[r2SCAN] famatinite Cu3SbS4 (I-42m), Ni substituting for Cu (site 1 of 2), 1 in 12: unit-cell parameter a = 5.376 Å, lattice constant c = 10.68 Å, average distance from the dopant site to its 4 nearest neighbors = 2.173 Å, relative change in mean atomic volume = -0.361 %
[r2SCAN] ZnS (P3m1, no. 156), I on the S site (site 6 of 8), 1 in 24: unit-cell parameter a = 3.838 Å, lattice constant c = 25.25 Å, average distance from the dopant site to its 4 nearest neighbors = 2.778 Å, relative change in mean atomic volume = 3.053 %
[r2SCAN+D3(BJ)] In5Ga3Se8 (Pm): unit-cell parameter a = 6.787 Å, cell length b = 3.913 Å, lattice constant c = 16.63 Å, lattice parameter β (conventional cell) = 90.05 degrees
[r2SCAN] Mg3Pd2Ag3 (P-62m, no. 189): unit-cell parameter a = 7.278 Å, lattice constant c = 2.993 Å, ρ = 7.371 g/cm^3, mean nearest-neighbour distance = 2.748 Å, min. internuclear distance = 2.668 Å
[r2SCAN] La2ScTaO7 (Imma, no. 74), Sn on the Sc site, 1 in 4: unit-cell parameter a = 7.516 Å, cell length b = 7.604 Å, lattice constant c = 10.66 Å, average distance from the dopant site to its 6 nearest neighbors = 2.088 Å, relative change in mean atomic volume = 0.198 %
[PBEsol] V4AgTe8 (I-4m2, no. 119), I on the Te site (4-fold site), 1 in 16: unit-cell parameter a = 7.718 Å, lattice constant c = 10.94 Å, average distance from the dopant site to its 4 nearest neighbors = 2.822 Å, relative change in mean atomic volume = 0.935 %
[PBEsol] ZrNbMn4 (F-43m, no. 216), Pb on the Nb site, 1 in 4: unit-cell parameter a = 6.866 Å, average distance from the dopant site to its 16 nearest neighbors = 2.903 Å, relative change in mean atomic volume = 1.272 %
[r2SCAN] Ag2HgSe2 (P-1, no. 2), Au on the Ag site, 1 in 14: unit-cell parameter a = 4.432 Å, cell length b = 4.402 Å, lattice constant c = 6.719 Å, average distance from the dopant site to its 2 nearest neighbors = 2.459 Å, relative change in mean atomic volume = -0.033 %
[HSE06] CdAlSbSe (R3m, no. 160), Ga on the Al site, 25% Ga: unit-cell parameter a = 4.347 Å, lattice constant c = 21.28 Å, average distance from the dopant site to its 4 nearest neighbors = 2.605 Å, relative change in mean atomic volume = -0.045 %
[r2SCAN] Cu4As (I4/m, no. 87): unit-cell parameter a = 5.816 Å, lattice constant c = 3.704 Å, ρ = 8.723 g/cm^3, mean nearest-neighbour distance = 2.544 Å, min. internuclear distance = 2.541 Å
[r2SCAN] Mg2AgGeTe4 (I-42m): unit-cell parameter a = 6.513 Å, lattice constant c = 12.57 Å
[r2SCAN] Rh2O3(II), Se on the O site (site 1 of 2), 1 in 24: unit-cell parameter a = 7.305 Å, cell length b = 5.242 Å, lattice constant c = 5.483 Å, average distance from the dopant site to its 4 nearest neighbors = 2.221 Å, relative change in mean atomic volume = 3.441 %
[r2SCAN] La5CSe4 (I4): unit-cell parameter a = 9.482 Å, lattice constant c = 6.052 Å
[PBEsol] TaRuCoGa (F-43m, no. 216): unit-cell parameter a = 6.025 Å
[r2SCAN] AuAg14Zn (Amm2, no. 38): unit-cell parameter a = 9.501 Å, cell length b = 5.742 Å, lattice constant c = 10.03 Å
[r2SCAN] Sr2Cu (I4/mcm, no. 140), Mn on the Cu site, 1 in 8: unit-cell parameter a = 7.858 Å, lattice constant c = 7.092 Å, average distance from the dopant site to its 10 nearest neighbors = 3.338 Å, relative change in mean atomic volume = 2.773 %
[HSE06] galena (PbS), Sn on the Pb site, 3.7% Sn: unit-cell parameter a = 5.963 Å, average distance from the dopant site to its 6 nearest neighbors = 2.940 Å, relative change in mean atomic volume = -0.275 %
[r2SCAN] MgSnSi2O7 (C2, no. 5), Ga on the Si site, 1 in 6: unit-cell parameter a = 6.516 Å, cell length b = 8.395 Å, lattice constant c = 4.721 Å, average distance from the dopant site to its 4 nearest neighbors = 1.848 Å, relative change in mean atomic volume = 1.459 %
[PBEsol] Co3Ag2Cu3 (Cm, no. 8): unit-cell parameter a = 8.752 Å, cell length b = 2.603 Å, lattice constant c = 8.915 Å
[PBEsol] AgZnGa, film with its surfaces parallel to the (11-20) planes, about 9 Å thick: unit-cell parameter a = 5.060 Å, cell length b = 6.459 Å, mean nearest-neighbour distance = 2.625 Å, thickness excluding van der Waals radii = 7.362 Å
[r2SCAN] La3ZnO6 (Cmc21, no. 36), Al on the Zn site, 1 in 4: unit-cell parameter a = 9.434 Å, cell length b = 11.80 Å, lattice constant c = 5.670 Å, average distance from the dopant site to its 4 nearest neighbors = 1.786 Å, relative change in mean atomic volume = -0.437 %
[HSE06] CsCuS4 (P212121, no. 19): unit-cell parameter a = 5.299 Å, cell length b = 9.100 Å, lattice constant c = 13.90 Å; vs measured: a = 5.25, b = 8.709, c = 13.45 Å (diffraction, on the paper's own axes)
[PBEsol] In2S3 (P-1, no. 2): unit-cell parameter a = 3.893 Å, cell length b = 6.380 Å, lattice constant c = 9.435 Å
[r2SCAN] Ti10Sn7 (P-31m), Zr substituting for Ti (14-fold site), 1 in 20: unit-cell parameter a = 8.221 Å, lattice constant c = 5.605 Å, average distance from the dopant site to its 14 nearest neighbors = 3.088 Å, relative change in mean atomic volume = 1.040 %